DFT results

1. tetragonal Zn2HgSeTe2 (space group I-4m2): PBEsol+D3(BJ) direction-averaged hole mass mh (harmonic mean) 0.093 m_0, VRH shear modulus G 16.54 GPa, E_VRH 44.94 GPa, c11 80.24 GPa, c12 33.02 GPa
2. trigonal ordered In0.5Ga0.5N (space group P3m1), ε_[0001] = +1%, uniaxial: GLLB-SC direction-averaged hole mass mh (harmonic mean) 0.191 m_0
3. rhombohedral Al3YO6 (space group R3), uniaxially strained by +2.4% along [0001], zero transverse strain: r2SCAN (remark: doubtful) direction-averaged hole mass mh (harmonic mean) 2.187 m_0
4. rhombohedral Ti3Si3N8 (space group R-3m): PBE direction-averaged hole mass mh (harmonic mean) 0.699 m_0
5. rhombohedral Al2BiLaO6 (space group R32): PBEsol direction-averaged hole mass mh (harmonic mean) 1.841 m_0
6. trigonal Al2InSb3 (space group P3m1): r2SCAN direction-averaged hole mass mh (harmonic mean) 0.156 m_0, VRH shear modulus G 28.59 GPa, E_VRH 72.42 GPa, c11 94.50 GPa, c12 32.61 GPa
7. tetragonal TaSbO5 (space group I4mm), at 2.5 GPa: r2SCAN (remark: doubtful) direction-averaged hole mass mh (harmonic mean) 1.440 m_0
8. KScTi2O6 (space group I-42m): PBE direction-averaged hole mass mh (harmonic mean) 1.095 m_0
9. tetragonal CaCu2SiTe4 (space group I-42m): PBEsol direction-averaged hole mass mh (harmonic mean) 0.457 m_0
10. orthorhombic HfGeO4 (space group Cmmm): PW91 direction-averaged hole mass mh (harmonic mean) 1.748 m_0
11. ordered Hf0.5Zr0.5Si0.5Ge0.5Te4, nanosheet, uniaxial Δa/a0 = +2%, with a the shortest lattice vector: r2SCAN direction-averaged hole mass mh (harmonic mean) 1.034 m_0, total energy per atom referenced to zero strain 3.181 meV atom⁻¹, uniaxial stress (tension positive) 1.350 N/m
12. wurtzite CdSe (space group P63mc): PBE direction-averaged hole mass mh (harmonic mean) 0.171 m_0, VRH shear modulus G 14.68 GPa, E_VRH 39.74 GPa, c11 65.84 GPa, c12 37.71 GPa [expt.: hole mass = 0.6 m_e (density-of-states), shear modulus = 15.29 GPa (polycrystal, 295 K, from pulse-echo speeds of sound), Young's modulus = 42.17 GPa (polycrystal, 295 K, from pulse-echo speeds of sound), C11 = 74.1 GPa (hexagonal, single crystal, constant electric field), C12 = 45.2 GPa (single crystal, 298 K)]